{"formula": "Cd₃F₂Br₄", "sg": "I4/mmm, #139", "case": "(100) surface plane, slab thickness = 15.8 Å", "xc": "DFT (LDA)", "ionization potential [eV]": 7.1}
{"formula": "Sc₃Al₂N₅", "sg": "C2/m, #12", "case": "(100) surface plane, slab thickness = 13.2 Å", "xc": "DFT-PBEsol", "ionization potential [eV]": 4.1}
{"formula": "rocksalt ZnO", "sg": "Fm3̄m, #225", "case": "(110) surface plane, slab thickness = 15.1 Å", "xc": "SCAN", "ionization potential [eV]": 5.3, "lab value": "ZnO (P63mc): ionisation energy = 7.82 eV (photothreshold)"}
{"formula": "CdCl₂", "sg": "R3̄m, #166", "case": "two-dimensional crystal, thickness 1 layer", "xc": "HSE06@PBE", "ionization potential [eV]": 8.9}
{"formula": "antifluorite Li₂Se", "sg": "Fm3̄m, #225", "case": "(111) surface plane, slab thickness = 10.3 Å", "xc": "PBEsol+D3", "ionization potential [eV]": 4.4}
{"formula": "Al₂O₃", "sg": "R3m, #160", "case": "(112̄0) surface plane, slab thickness = 4.5 Å", "xc": "DFT-r2SCAN", "ionization potential [eV]": 6.7}
{"formula": "InGaAl₂O₆", "sg": "P3̄m1, #164", "case": "(101̄0) surface plane, slab thickness = 8.2 Å", "xc": "DFT-PBEsol", "ionization potential [eV]": 6.1}
{"formula": "GeSiO₄", "sg": "Cmmm, #65", "case": "(100) surface plane, slab thickness = 12.3 Å", "xc": "DFT-PBE", "ionization potential [eV]": 8.0}
{"formula": "Al₅PAs₃Sb", "sg": "R3m, #160", "case": "(112̄0) surface plane, slab thickness = 8.1 Å", "xc": "PBE+D3(BJ)", "ionization potential [eV]": 5.2}
{"formula": "AlH₃", "sg": "R3̄c, #167", "case": "(112̄0) surface plane, slab thickness = 4.5 Å", "xc": "PBE0@PBE", "ionization potential [eV]": 7.5}
{"formula": "Tl₃AsSe₃", "sg": "R3m, #160", "case": "(112̄0) surface plane, slab thickness = 14.6 Å", "xc": "revPBE", "ionization potential [eV]": 4.4}
{"formula": "TiO₂", "sg": "Pnma, #62", "case": "(001) surface plane, slab thickness = 4.5 Å", "xc": "optB88-vdW", "ionization potential [eV]": 6.4, "lab value": "TiO2 (P42/mnm): ionisation energy = 7.36 eV (single crystal, (001) face, photoelectron spectroscopy)"}
{"formula": "Ga4PAs3", "sg": "Cm", "case": "(010) surface, 6.0 Å film", "xc": "DFT (LDA)", "ionization potential [eV]": 5.3}
{"formula": "KO4I", "sg": "I41/a", "case": "(001) surface, 9.7 Å film", "xc": "DFT (LDA)", "ionization potential [eV]": 7.9}
{"formula": "CuGaS₂", "sg": "P3m1, #156", "case": "(112̄0) surface plane, slab thickness = 7.5 Å", "xc": "DFT-PBEsol", "ionization potential [eV]": 5.2}
{"formula": "CsI", "sg": "Fm-3m", "case": "(001) surface, 3.8 Å film", "xc": "DFT-PBEsol", "ionization potential [eV]": 5.4, "lab value": "CsI (Pm-3m): ionisation energy = 6.45 eV (photoelectric threshold)"}
{"formula": "WS₂", "sg": "P6₃/mmc, #194", "case": "two-dimensional crystal, thickness 1 layer", "xc": "DFT-PBE", "ionization potential [eV]": 5.6, "lab value": "WS2 (R3m): ionisation energy = 5.74 eV (film, 1 layer)"}
{"formula": "GeSi₂N₄", "sg": "P2₁/m, #11", "case": "(100) surface plane, slab thickness = 13.5 Å", "xc": "DFT-PBEsol", "ionization potential [eV]": 6.9}
{"formula": "LaCuOSe", "sg": "P4/nmm, #129", "case": "(100) surface plane, slab thickness = 6.0 Å", "xc": "DFT-PBEsol", "ionization potential [eV]": 3.3}
{"formula": "InP", "case": "(110) surface plane, slab thickness = 12.6 Å", "xc": "PBE0@PBE", "ionization potential [eV]": 5.9, "lab value": "ionisation energy = 5.69 eV (zincblende, (110) face, 300 K, photoemission)"}
{"formula": "wurtzite BP", "sg": "P63mc", "case": "(11-20) surface, 6.3 Å film", "xc": "DFT (LDA)", "ionization potential [eV]": 5.8}
{"formula": "YSc2N3", "sg": "C2/m", "case": "(010) surface, 14.8 Å film", "xc": "PBE0", "ionization potential [eV]": 3.6}
{"formula": "paraguanajuatite (Bi₂Se₃)", "case": "two-dimensional crystal, 3-layer stack", "xc": "HSE06@PBE", "ionization potential [eV]": 5.7}
{"formula": "CaMg₂Sb₂", "sg": "P3̄m1, #164", "case": "(101̄1) surface plane, slab thickness = 14.2 Å", "xc": "DFT-PBEsol", "ionization potential [eV]": 4.9}
{"formula": "AlBN₂", "sg": "Cm, #8", "case": "(010) surface plane, slab thickness = 5.3 Å", "xc": "HSE06@PBE", "ionization potential [eV]": 5.9}
{"formula": "BaAg₂SnSe₄", "sg": "I222, #23", "case": "(010) surface plane, slab thickness = 3.9 Å", "xc": "DFT-PBE", "ionization potential [eV]": 5.7}
{"formula": "matlockite-type BaFCl", "sg": "P4/nmm", "case": "(100) surface, 6.6 Å film", "xc": "DFT-PBE", "ionization potential [eV]": 6.0}
{"formula": "wurtzite CdS", "sg": "P63mc", "case": "(11-20) surface, 8.3 Å film", "xc": "DFT-PBEsol", "ionization potential [eV]": 6.1, "lab value": "CdS (P63mc): ionisation energy = 7.21 eV"}
{"formula": "Si₂CGe", "sg": "Cm, #8", "case": "(010) surface plane, slab thickness = 8.6 Å", "xc": "DFT (LDA)", "ionization potential [eV]": 5.0}
{"formula": "InCu3O2", "sg": "P2", "case": "(100) surface, 4.5 Å film", "xc": "DFT (LDA)", "ionization potential [eV]": 5.3}
{"formula": "AgInSe₂", "sg": "P4/nmm, #129", "case": "(100) surface plane, slab thickness = 7.9 Å", "xc": "PBE+D3(BJ)", "ionization potential [eV]": 4.6}
{"formula": "stishovite (SiO₂)", "sg": "P4₂/mnm, #136", "case": "(001) surface plane, slab thickness = 16.2 Å", "xc": "DFT-r2SCAN", "ionization potential [eV]": 6.9, "lab value": "SiO2 (amorphous): ionisation energy = 9.4 eV"}